First-principles data

Calculations on Mn3Sc4Cr2O12 (I41/amd) with r2SCAN meta-GGA yield a net magnetic moment μ of 0.4 Bohr magnetons per atom. With r2SCAN meta-GGA, we obtain for the (001) Re$_{10}$Ca$_{9}$O$_{40}$ surface (I-4, #82) a r2SCAN molecular adsorption energy of H$_{2}$ of -0.09 eV. With r2SCAN meta-GGA, we obtain for Mo$_{6}$WTi$_{30}$N$_{39}$ (P-31m, #162) a crystallographic density D$_{x}$ of 6.18 g cm⁻³, an energy relative to competing phases of 42 meV atom⁻¹, an energy of cohesion of 6.47 eV/atom and a total DOS at the Fermi energy of 0.41 per eV per atom. With r2SCAN meta-GGA, we obtain for Ag$_{3}$Y (I4/mmm, #139) an incompressibility of 84 GPa. With r2SCAN meta-GGA, we obtain for Y$_{2}$TeO$_{6}$ (P321, #150) an incompressibility of 131 GPa. Calculations on Zr3BN (Cmcm) with r2SCAN meta-GGA yield a G of 93 GPa and a Young modulus of 236 GPa. Calculations on Cu$_{29}$O$_{16}$ (R-3m, #166) with r2SCAN meta-GGA yield a crystallographic density D$_{x}$ of 5.89 g cm⁻³, an energy relative to competing phases of 75 meV atom⁻¹, an energy of cohesion of 3.99 eV/atom and a total DOS at the Fermi energy of 0.55 per eV per atom. With r2SCAN+D4, we obtain for TaTe$_{2}$ (R3m, #160) a computed minimum direct band gap of 0.18 eV. With HSEsol, we obtain for CuCsTe (Pmma, #51) a computed minimum direct band gap of 2.02 eV, a computed band gap with SOC of 1.98 eV, a crystallographic density D$_{x}$ of 4.83 g cm⁻³ and an energy relative to competing phases of 72 meV atom⁻¹. Calculations on WNb$_{7}$Al$_{7}$MnO$_{32}$ (Pm, #6) with r2SCAN0 (remark: the magnetic order is undecided) yield a net magnetic moment μ of 0.1 Bohr magnetons per atom. Calculations on Sc$_{3}$SiTe$_{2}$ (C2/m, #12) with r2SCAN meta-GGA yield a net magnetic moment μ of 0.0 Bohr magnetons per atom. With r2SCAN meta-GGA, we obtain for the (130) Ga$_{3}$Pt surface (Cmcm, #63) a vacuum work function of 4.4 eV. Calculations on the (001) facet of Hf22MgN16O24U (No. 6) with r2SCAN meta-GGA yield a γ$_{surf}$ of 1.3 J/m2. With r2SCAN meta-GGA, we obtain for the neutral Ga vacancy in Ga$_{2}$Cu$_{2}$Li$_{4}$Cs$_{4}$Se$_{5}$S$_{3}$ (P1, #1) (remark: unsure) a ΔM$_{tot}$ per vacancy of 0.00 μB. Calculations on Hf$_{16}$Zr$_{8}$Ge$_{7}$RuO$_{64}$ (P-42m, #111) with r2SCAN meta-GGA yield an E$_{f}$ of -3.2 eV/atom. With r2SCAN+rVV10, we obtain for IrCa$_{3}$C$_{4}$ (C2/m, #12) (spin-unpolarized) an E$_{f}$ of -0.3 eV/atom. Calculations on InAl2N3 (Cmc21) with G0W0 with the Wannier-Mott model (from r2SCAN) (remark: with the binding by the Wannier-Mott model) yield a computed optical bandgap at the G0W0/BSE level of 3.81 eV and a lowest direct excitonic transition energy from G₀W₀ and the Bethe–Salpeter equation of 3.81 eV. With r2SCAN meta-GGA, we obtain for ordered Hf$_{0.5}$Ti$_{0.5}$Si$_{2}$ (Amm2, #38) a net magnetic moment μ of 0.0 Bohr magnetons per atom. With HSE06 hybrid DFT, we obtain for AlZnIO$_{6}$ (P-31c, #163) a computed band gap E$_{g}$ of 4.0 eV. Calculations on Zr$_{3}$Li$_{2}$N$_{4}$ (P3m1, #156) with DFT (PBEsol) yield a G of 122 GPa and a Young modulus of 290 GPa. Calculations on α-VO$_{5}$S with r2SCAN+rVV10 yield a crystallographic density D$_{x}$ of 3.62 g cm⁻³, an energy relative to competing phases of 11 meV atom⁻¹ and an energy of cohesion of 5.14 eV/atom. Measurements on it find a density of 3.36 g/cm³ (α, powder, X-ray density). Calculations on substitutional Ga on the Si site in Al$_{2}$Be$_{3}$Si$_{3}$As$_{8}$ (P-4, #81) with a hydrogen-like model (on r2SCAN's band mass) (remark: a hydrogen-like estimate) yield an ionisation energy of the Ga acceptor (E$_{A}$ − E$_{VBM}$) of 0.07 eV and an energy separation between the deepest defect level and the nearest band edge of 0.07 eV. Calculations on interstitial H in Na3TeF (Pm-3m) with r2SCAN+rVV10, against HSE06's band edges yield a donor level below the CBM of 1.27 eV, an acceptor level above the VBM of 2.38 eV, an energy separation between the deepest defect level and the nearest band edge of 1.27 eV and an E$_{f}$(H_i⁺, E$_{F}$ = E$_{VBM}$) of 0.70 eV. With r2SCAN meta-GGA, we obtain for Ni$_{2}$WTa$_{3}$N (Fd-3m, #227) a crystallographic density D$_{x}$ of 15.21 g cm⁻³, an energy relative to competing phases of -11 meV atom⁻¹, an energy of cohesion of 7.18 eV/atom and a total DOS at the Fermi energy of 0.23 per eV per atom. Calculations on Al$_{20}$Mg$_{2}$Na$_{4}$O$_{33}$F$_{2}$ (R-3m, #166) with r2SCAN meta-GGA yield a cell volume per atom of 11 Å³ per atom. Calculations on Dy$_{2}$O$_{3}$ (R-3c, #167) with r2SCAN meta-GGA yield a cell volume per atom of 14 Å³ per atom. In the lab, Dy2O3 (Ia-3) shows a volume of 15.01 Å³/atom (diffraction). With r2SCAN+rVV10, we obtain for Fe2C7O7S2 (Pnma) an E$_{f}$ of -0.7 eV/atom. With r2SCAN+rVV10, we obtain for the (110) luzonite-type In$_{0.75}$Ga$_{0.25}$As surface (P-43m, #215) a γ$_{surf}$ of 0.7 J/m2. With r2SCAN meta-GGA, we obtain for the SmCo2RuB2(131) surface (Cmmm) a vacuum work function of 3.7 eV. With r2SCAN meta-GGA, we obtain for Be$_{16}$Ni$_{30}$CsAs$_{2}$ (P4/mmm, #123) an E$_{f}$ of -0.3 eV/atom. Calculations on Y6Cu16Zn7 (Fm-3m) with r2SCAN meta-GGA yield a crystallographic density D$_{x}$ of 7.33 g cm⁻³, an energy relative to competing phases of 19 meV atom⁻¹, an energy of cohesion of 3.62 eV/atom and a total DOS at the Fermi energy of 0.49 per eV per atom. Calculations on Ni$_{12}$MnGe$_{2}$Si$_{10}$ (Pmmm, #47) with r2SCAN meta-GGA yield an E$_{f}$ of -0.4 eV/atom.